{"formula": "ScRu2BP", "sg": "Cmcm", "xc": "PBEsol", "remark": "without LO-TO splitting", "highest zone-center phonon frequency [cm⁻¹]": 914}
{"formula": "K2MgH4", "sg": "I4/mmm", "xc": "LAK", "theoretical band gap [eV]": 4.2}
{"formula": "BeCdZnSe3", "sg": "Imm2", "xc": "PBEsol", "remark": "without LO-TO splitting", "highest zone-center phonon frequency [cm⁻¹]": 492}
{"formula": "UAs", "sg": "P63/mmc", "case": "started as NiAs type", "xc": "LDA", "lowest optical phonon at the zone centre (negative if imaginary) [cm⁻¹]": 94.92}
{"formula": "Hf2GeSiO8", "sg": "I-4", "case": "(001) biaxial strain, ε = +1.5%", "xc": "PBEsol", "theoretical smallest direct gap [eV]": 4.389}
{"formula": "CrMn2Pd", "sg": "Fm-3m", "xc": "LDA (VWN)", "remark": "doubtful", "density of states within about 0.2 eV of the Fermi level [states/eV per atom]": 1.263, "mean Fermi velocity [10⁵ m/s]": 2.286, "spin polarisation near the Fermi level [%]": -15.38, "largest spin moment on one atom [μB]": 2.968}
{"formula": "CsCl-type RuGa", "xc": "PBEsol", "remark": "without LO-TO splitting", "highest zone-center phonon frequency [cm⁻¹]": 223}
{"formula": "RhPtCuAl6", "sg": "P4mm", "xc": "r2SCAN", "volume [Å³ per atom]": 17}
{"formula": "NaLiMgZrSe4", "sg": "P2/m", "case": "under uniaxial strain of -1% in the [100] direction", "xc": "HSE06", "volume [Å³ per atom]": 22}
{"formula": "Ba2RuHgO6", "sg": "Fm-3m", "xc": "PBEsol", "volume [Å³ per atom]": 15}
{"formula": "BeCd6Te7", "sg": "R3", "xc": "PBEsol", "mean electron effective mass [electron masses]": 0.08}
{"formula": "HfTi3C3Si", "sg": "R3m", "case": "+1% strain along [0001], no Poisson relaxation", "xc": "HSE06", "density of states within about 0.2 eV of the Fermi level [states/eV per atom]": 0.258, "energy relative to the unstrained cell [meV/atom]": 1.386, "uniaxial stress, positive in tension [GPa]": 3.595}
{"formula": "Y5Ge3", "sg": "P63/mcm", "xc": "LDA", "volume [Å³ per atom]": 24}
{"formula": "CdZnO2", "sg": "P3m1", "xc": "r2SCAN", "formation energy [eV per atom]": -1.4}
{"formula": "Ni2GeSi", "sg": "P21/m", "case": "+2% biaxial strain in the (001) plane", "xc": "r2SCAN", "volume [Å³ per atom]": 13}
{"formula": "vanadium monoxide", "sg": "R-3m", "case": "relaxed from R-3m", "xc": "HSE06", "theoretical band gap [eV]": 0.0}
{"formula": "In4SbAs3Sn4S4", "sg": "R3m", "xc": "PET-OMat-S (machine-learned potential)", "formation energy [eV per atom]": -0.2}
{"formula": "Ga5P3As2", "sg": "C2", "case": "+2.25% [010]/[001] shear strain", "xc": "M05-2X", "remark": "doubtful: the k-points may have missed a band edge, or a crossing of bands", "theoretical band gap [eV]": 3.9, "experimental value": "unstrained GaAs0.4P0.6 (alloy, F-43m): band gap = 2.1 eV (300 K)"}
{"formula": "ZrGeO4", "sg": "Cmmm", "xc": "r2SCAN", "volume [Å³ per atom]": 11, "experimental value": "ZrGeO4 (I41/a): volume = 10.41 Å³/atom (diffraction)"}
{"formula": "MgPd4Ag4", "sg": "I4/mmm", "case": "(110) biaxial strain, ε = -3%", "xc": "PBEsol", "volume [Å³ per atom]": 15}
{"formula": "Li2MgHgN2", "sg": "R3m", "xc": "mTASK", "hole mass (harmonic mean over directions) [m_e]": 0.462}
{"formula": "CrPt2Al", "sg": "P4/mmm", "xc": "PET-OMat-S (machine-learned potential)", "formation energy [eV per atom]": -0.6}
{"formula": "zirconium diselenide", "sg": "R-3m", "case": "at the lattice parameters of ZrS2", "xc": "r²SCAN+D3(BJ)", "mean distance to the nearest neighbour [Å]": 2.651, "mean distance from the Se site to its 3 nearest neighbours [Å]": 2.651}
{"formula": "KLaSn2O6", "sg": "P4/mmm", "xc": "MACE-MPA-0 (machine-learned potential)", "remark": "without LO-TO splitting", "highest zone-center phonon frequency [cm⁻¹]": 704}